Simulation summary

At the revPBE level, niobium bromide (Nb₃Br₈) in R3̄m, no. 166 (remark: it relaxed far from the starting structure; the highest polar mode's) shows an ωTO(Γ) of 287 1/cm.

According to hybrid DFT (HSE06), orthorhombic PrScO₃ (remark: of the electrons alone, at long wavelengths) has an optical refractive index of 2.07 and a birefringence δ of 0.0470. Experimentally, PrScO3 (Pnma) has a refractive index of 2.15 (film, at 400 nm, ellipsometry).

At the rVV10 level, paraelectric SbSI shows a C33 of 31.3 GPa, a C44 of 18.7 GPa and a C66 of 5.8 GPa.

At the B3LYP level, calcium indium niobium oxide (Ca₂InNbO₆) in P2₁/c, no. 14 shows an atomic volume of 12.8 Å³ per atom. In the lab, Ca2InNbO6 (P21/c) shows a volume of 12.52 Å³/atom (diffraction).

At the AM05 level, Lu in P6₃/mmc, no. 194 shows a spin contribution to the Lu magnetic moment of 0.00 Bohr magnetons.

At the PBE+D3 level, copper niobium oxide (CuNb₃O₈) in P2₁/c, no. 14 shows a unit cell dimension a of 7.536 Å, a unit cell dimension b of 5.056 Å, a cell parameter along the c axis of 15.313 Å and an angle β between lattice vectors a and c of 107.26 degrees. Experiment gives it a = 7.536 Å (powder X-ray diffraction, on the paper's own axes).

At the r2SCAN-L level, chromium nitride (Cr₂N) in P3̄1m, no. 162 shows a unit cell dimension a of 4.818 Å and a cell parameter along the c axis of 4.516 Å. In experiments on Cr2N (P-31m), a = 4.806, c = 4.479 Å (ε-Cr2N, hcp Cr with ordered N, N-rich phase boundary, superstructure cell).

According to DFT (PBE), LiCrGe₂O₆ in P2₁/c, no. 14 has a calculated lowest direct bandgap of 1.85 eV.

According to DFT (r2SCAN), LiIO3 in P63 (on the r2SCAN+rVV10 structure) has an electronic contribution to the dielectric constant of 3.58. In the lab, it shows an electronic permittivity of 3.06 (along c, measured optical dielectric tensor).

At the PBE+D3 level, rock-salt AgCl in Fm-3m shows an electronic contribution to the dielectric constant of 5.16. As measured, it has an electronic permittivity of 4 (NaCl type, infrared reflectivity oscillator fit).

At the PET-OMat (a learned potential that was trained on PBE), at its own relaxed structure and not DFT's level, CaC2-type SrC₂ shows an E_form of 0.01 eV atom⁻¹. When it is measured, the formation enthalpy is -75 kJ/mol (298 K).

According to B3LYP, Ruddlesden–Popper Sr₃Ti₂O₇ has a calculated lowest direct bandgap of 4.01 eV.